First-principles data

[r²SCAN] D022 tantalum trialuminide: volume = 15.6 Å³ per atom [measured: volume 15.75 Å³/atom (293 K, diffraction)]